DFT results

DFT-LDA gives ordered Cs0.5Rb0.5Sb2S4 (space group P1) (remark: doubtful: it includes the strain energy of another functional's geometry) a ΔHf of -0.6 eV atom⁻¹. PET-OMat-S (machine-learned potential) gives MnFe (space group Pm-3m) a mean atomic volume of 11 A^3/atom. PBE0 predicts that Mg3P2 (space group Ia-3) has a calculated largest spacing between adjacent energy levels near the Fermi level of 2.890 eV and a calculated electronic gap between occupied and empty levels of 2.890 eV. When it is measured, the band gap is 1.6 eV (approximate value). DFT (PBE) gives ordered Hf0.5Zr0.5C (space group R-3m) (remark: doubtful: the k-mesh, or the interpolation on it, may be too coarse) a density of states within about 0.4 eV of the Fermi energy of 0.100 states/eV per atom. DFT (PBEsol) predicts that Au3Zn (111) (space group Pm-3m) (11.6 Å film) (remark: doubtful: the k-mesh, or the interpolation on it, may be too coarse) has a density of states within about 0.2 eV of the Fermi energy of 0.437 states/eV per atom. DFT (PBE) gives TaNbWC3 (110) (space group I4mm) (8.8 Å film) (remark: doubtful: it includes the strain energy of another functional's geometry) a surface energy γ of 1.3 J/m². DFT-LDA gives the (111) surface of fluorite-type CoSi2 (space group Fm-3m) (18.4 Å film) a density of states within about 0.2 eV of the Fermi energy of 0.484 states/eV per atom. DFT-LDA gives ScGaO3 (space group R32) an electron band mass of 0.45 m0. DFT (PBEsol) predicts that RuCoNiPdSi8 (space group R3m) (remark: doubtful: it includes the strain energy of another functional's geometry) has a mixing energy relative to RuCoNi2Si8 and RuCoPd2Si8 in the R-3m structure of 3.714 meV per atom. PET-OMAD-S+D3(BJ) (machine-learned potential) predicts that Te5Se (space group C2) has a mean atomic volume of 28 A^3/atom. r2SCAN meta-GGA gives a neutral vacancy on the As sublattice in SrCo2As2 (space group I4/mmm) (25-atom cell, from the pure elements) (remark: doubtful: it includes the strain energy of another functional's geometry) a formation enthalpy of 3.4 eV. vdW-DF-cx gives B3NP2 (100) (space group Imm2) (9.0 Å film) a conduction band minimum below the vacuum level of 4.6 eV. HSE06 hybrid DFT gives the (001) surface of orthorhombic CaCl2 (space group Pnnm) (6.2 Å film) a calculated band-gap energy of 5.9 eV. When bulk CaCl2 (Pnnm) is measured, the band gap is 10.5 eV (single crystal, XPS and quantum yield). DFT-LDA gives AlPO4 (001) (space group P2_1) (4.5 Å film) an ionization energy of 8.6 eV. RPBE predicts that SiC (010) (space group Cm) (4.3 Å film) has a conduction band minimum below the vacuum level of 4.6 eV. In the lab, SiC (4H, P63mc) shows an electron affinity of 3.7 eV (approximate). DFT (PBEsol) gives As replacing Si (site 1 of 5) in ordered PtGe0.125Si0.875 (space group Pm) (14.3% As) a lattice constant a of 5.612 Å, a lattice parameter b of 7.357 Å, a c of 5.948 Å, an average nearest-neighbor distance at the 8-coordinate dopant site of 2.691 Å and a volumetric strain based on volume per atom of 1.958 %. PBE+D3(BJ) gives a sheet of SnZnSe2 (space group R3m) (2 layers) a cleavage energy of 0.4 J/m². DFT (PBE) predicts that alpha-Ga (010) (11.6 Å film) has a calculated band-gap energy of 0.0 eV. Experiment gives bulk Ga (Cmce) a band gap of 0 eV (a metal, no gap). DFT (PBE) gives Ni2Cu3 (001) (space group Immm) (19.0 Å film) (remark: doubtful) a degree of spin polarisation around EF of -48.32 %. DFT-LDA gives In2Ga2AlP2As3 (space group Cm) a mean atomic volume of 23 A^3/atom. AM05 predicts that ordered Mg0.75Zn0.25S0.25Se0.25Te0.5 (space group Pm) has a mean atomic volume of 28 A^3/atom. r2SCAN meta-GGA gives Ta3Se3S (space group Cm) a density of states within about 0.4 eV of the Fermi energy of 0.435 states/eV per atom. AM05 predicts that Fe3CoPdNi (010) (space group Amm2) (7.3 Å film) has a calculated band-gap energy of 0.0 eV. vdW-DF-cx gives C15 Laves phase BaPd2 (space group Fd-3m) a density of states within about 0.4 eV of the Fermi energy of 0.286 states/eV per atom. DFT (PBEsol) gives the (010) surface of Li2LuBiS4 (space group C2/m) (9.6 Å film) a calculated min. direct gap of 1.298 eV. rev-vdW-DF2 gives C replacing N (site 1 of 2) in BN (space group P-6m2) (1 in 18) a total spin magnetic moment of the cell of 0.999 Bohr magnetons and a largest single-site spin moment (m_max) of 0.270 Bohr magnetons. WC predicts that the (100) surface of ScVSi2 (space group Pmn21) (3.6 Å film) (remark: doubtful: it includes the strain energy of another functional's geometry) has a surface energy γ of 2.0 J/m². r2SCAN meta-GGA predicts that Hf2CN (space group P4/mmm) has a density of states within about 0.4 eV of the Fermi energy of 0.207 states/eV per atom, a maximum phonon frequency at Γ (simulation cell) of 581.1 cm⁻¹ and a mixing energy relative to HfC and HfN in the Fm-3m structure of -74.63 meV per atom. PBE+rVV10L predicts that L10 PtPd (space group P4/mmm) (under -0.5% of biaxial strain in the (001) plane) (remark: doubtful) has a density of states within about 0.4 eV of the Fermi energy of 1.493 states/eV per atom. r2SCAN meta-GGA gives a neutral vacancy on the Co sublattice in ThCoSi3 (space group I4mm) (25-atom cell, from the pure elements) a formation enthalpy of 2.9 eV. revPBE+D3(BJ) gives Br substituting for S (site 2 of 2) in α-NaS (space group P-62m) (16.7% Br) (remark: doubtful) a total spin magnetic moment of the cell of 0.200 Bohr magnetons and a largest single-site spin moment (m_max) of 0.126 Bohr magnetons. SevenNet-l3i5 (machine-learned potential) predicts that a neutral native S interstitial in 2H-MoS2 (24-atom cell, S-rich) (remark: doubtful: it includes the strain energy of another functional's geometry) has a formation enthalpy of 2.9 eV.